crystal	symmetry	system	functional	remark	result	lab value
MgGeO$_2$	#166	-	PBE0@PBE	-	calculated minimum direct band gap 3.139 eV	-
Hf2Ge	I4/mcm	-	PBE	doubtful: it includes the strain energy of another functional's geometry	heat of formation -0.64 eV per atom	-
ZrTi$_2$NbN$_4$	#99	-	PBEsol	-	mean atomic volume 10.3 Å3/atom	-
GaBP$_2$	#160	+4.5% strain applied along the [11$\bar{2}$0] axis	PBEsol	-	a-axis lattice constant 3.522 angstrom; unit-cell parameter c 17.48 angstrom; density 3.685 g/cm³; average nearest-neighbour interatomic distance 2.064 angstrom; distance from boron to the closest atom in its first coordination shell 1.954 angstrom; d$_{max}$ from B to its first coordination shell 2.173 angstrom	-
Zr$_2$TaNbN$_4$	#187	-	PBEsol	without LO-TO splitting	highest Γ-point phonon frequency 662 cm^-1	-
Si2GeSn	P-4m2	-1.5% biaxial strain in the (001) plane	GFN1-xTB (tight binding)	-	strain energy per atom 3.074 meV atom⁻¹; average in-plane stress (σ$_{xx}$ + σ$_{yy}$)/2 (tensile > 0) -1.287 GPa	-
Na	Im-3m	started as bcc	PBE	-	D(E) averaged from about 0.4 eV below to about 0.4 eV above E$_F$ 0.460 states/eV per atom	-
CdZnSeTe	#156	-	HSEsol	-	calculated minimum direct band gap 0.680 eV	-
3R-CaGe$_2$	-	-	r2SCAN	-	mean atomic volume 23.9 Å3/atom	-
rock-salt SrS	#225	biaxial ε$_∥$ = +1.2%, (001) plane	PBE	-	hole effective mass (harmonic mean over directions) 0.531 mₑ	-
rutile ZnF$_2$	#136	biaxial ε$_∥$ = +2%, (001) plane	PBEsol+D3	-	strain energy per atom 3.216 meV atom⁻¹; average in-plane stress (σ$_{xx}$ + σ$_{yy}$)/2 (tensile > 0) 2.419 GPa	-
Cu3Au-type HfIr$_3$	-	-	PBEsol	-	resistivity ρ at 300 K 11.0 micro-ohm cm	-
Hf$_2$Au	#139	-	PBEsol	-	resistivity ρ at 300 K 27.3 micro-ohm cm	-
In$_4$As$_3$Sb	#121	-	MS2	doubtful: it includes the strain energy of another functional's geometry	heat of formation -0.18 eV per atom	-
LiAlSi	#216	biaxial ε$_∥$ = +2%, (110) plane	HSE06	-	calculated band-gap energy 0.41 eV	-
AgAl$_4$	#87	at the lattice parameters of CuAl$_4$	r2SCAN	-	calculated band-gap energy 0.00 eV	-
SrCaGa8	Cmmm	-	PBE+D4	doubtful: it includes the strain energy of another functional's geometry	enthalpy of mixing ΔH$_{mix}$ from the I4/mmm end members SrGa$_4$ and CaGa$_4$ 2.349 meV atom⁻¹	-
TiAl	#187	-	PBE	-	heat of formation -0.25 eV per atom	TiAl (P4/mmm): formation enthalpy = -75 kJ/mol
In2AlN3	Imm2	-	PBEsol	without LO-TO splitting	highest Γ-point phonon frequency 672 cm^-1	-
GaAlN$_2$	#156	biaxial ε$_∥$ = -1.2%, (0001) plane	HSE06@PBE	-	calculated minimum direct band gap 4.268 eV	-
KZnAs	#194	+0.5% strain applied along the [0001] axis	PBEsol	-	a-axis lattice constant 4.195 angstrom; unit-cell parameter c 10.21 angstrom; density 3.827 g/cm³; average nearest-neighbour interatomic distance 2.788 angstrom; distance from arsenic to the closest atom in its first coordination shell 2.422 angstrom; d$_{max}$ from As to its first coordination shell 2.422 angstrom	unstrained KZnAs (P63/mmc): a = 4.23, c = 10.234 Å (diffraction)
MgZnO2	P-6m2	+2% uniaxial strain along [1-100], other dimensions held	rigid-ion Morse (force field)	-	wavenumber of the lowest-lying optical phonon at the Brillouin zone centre (negative if imaginary) 215.5 cm^-1	-
MgGeN$_2$	#156	under biaxial strain of +1.6% in the (0001) plane, other dimensions fixed	PBEsol	-	average nearest-neighbour interatomic distance 1.890 angstrom; distance from magnesium to the closest atom in its first coordination shell 2.008 angstrom; d$_{max}$ from Mg to its first coordination shell 2.167 angstrom	-
AlBP$_2$	#115	+1% strain applied along the [100] axis	PBEsol	-	isotropic shear modulus μ (Hill approximation) 74.55 GPa; polycrystalline Young's modulus (Hill) 183.3 GPa; strain energy per atom 0.887 meV atom⁻¹; uniaxial stress σ (positive in tension) 1.946 GPa; Hill-averaged Poisson ratio 0.229	-
delta-Al$_3$Ni$_2$	-	pressurized to 2 GPa	PBE	-	D(E) averaged from about 0.2 eV below to about 0.2 eV above E$_F$ 0.269 states/eV per atom	-
SiO$_2$	#141	-	SCAN	doubtful: it includes the strain energy of another functional's geometry	ΔE relative to the rutile structure 74.52 meV atom⁻¹	-
hexagonal close-packed Zn	-	-	revPBE+D3(BJ)	doubtful	average v$_F$ 14.29 10⁵ m/s	-
TiNiSi	#216	-	LDA	-	hole effective mass (harmonic mean over directions) 1.154 mₑ	-
TiNb$_2$N$_3$	#187	-	PBE	-	heat of formation -1.48 eV per atom	-
rock-salt AgBr	-	-	PBEsol	-	bulk modulus 53 GPa	bulk modulus = 40.8 GPa (single crystal, 298 K, from single-crystal elastic constants)
Pt	#225	-	rev-vdW-DF2	-	calculated band-gap energy 0.00 eV	band gap = 0 eV (a metal, no gap)
InBPSb	#160	-	vdW-DF-C09	-	mean atomic volume 22.1 Å3/atom	-